Calculated properties

| formula | symmetry | theory | bulk modulus B [GPa] | lab value |
|---|---|---|---|---|
| Sc2RhPd | Fm-3m | DFT-r2SCAN | 135 | - |
| LaYAu2Ga2 | P-3m1 | DFT-r2SCAN | 90 | - |
| MnIr2 | Pnma | DFT-r2SCAN | 250 | - |
| Ga8O5(BO4)(BO3)3 | Cm | DFT-r2SCAN | 145 | - |
| Sc2N | P63mc | DFT-r2SCAN | 104 | - |
| Nb5Ni | Cmmm | DFT-r2SCAN | 182 | - |
| TiNb2Cu | P4mm | DFT-r2SCAN | 150 | - |
| Nb2CrMn3 | R-3m | DFT-r2SCAN | 132 | - |
| Tl2MgSnSe4 | I-42m | r2SCAN+rVV10 | 31 | - |
| hafnium dodecaboride | Fm-3m | DFT-r2SCAN | 242 | - |
| CoTi3Se6 | R-3 | DFT-r2SCAN | 60 | - |
| PdAu | Pmma | DFT-r2SCAN | 167 | - |
| BaMgVF7 | P2_1/c | r2SCAN+U | 62 | - |
| MgGe(SO4)3 | R3c | DFT-r2SCAN | 77 | - |
| MgInSn4 | C2/m | DFT-r2SCAN | 49 | - |
| Mg3MoO6 | R-3 | DFT-r2SCAN | 146 | - |
| C9H10N4O3 | P-1 | r2SCAN+rVV10 | 13 | - |
| ScRhGa | P-62m | DFT-r2SCAN | 131 | - |
| iodyl fluoride | P2_12_12_1 | r2SCAN+rVV10 | 28 | - |
| Sc2CoGa | P4/mmm | DFT-r2SCAN | 93 | - |
| HfGe(BO3)2 | R-3 | DFT-r2SCAN | 129 | - |
| SrAuO2 | C2/m | DFT-r2SCAN | 92 | - |
| Ni(SCN)2 | C2/m | r2SCAN+rVV10 | 30 | bulk modulus 15.6 GPa (295 K, neutron powder diffraction to 6.7 kbar) |
| AgInTeSe | I2_12_12_1 | r2SCAN+rVV10 | 48 | - |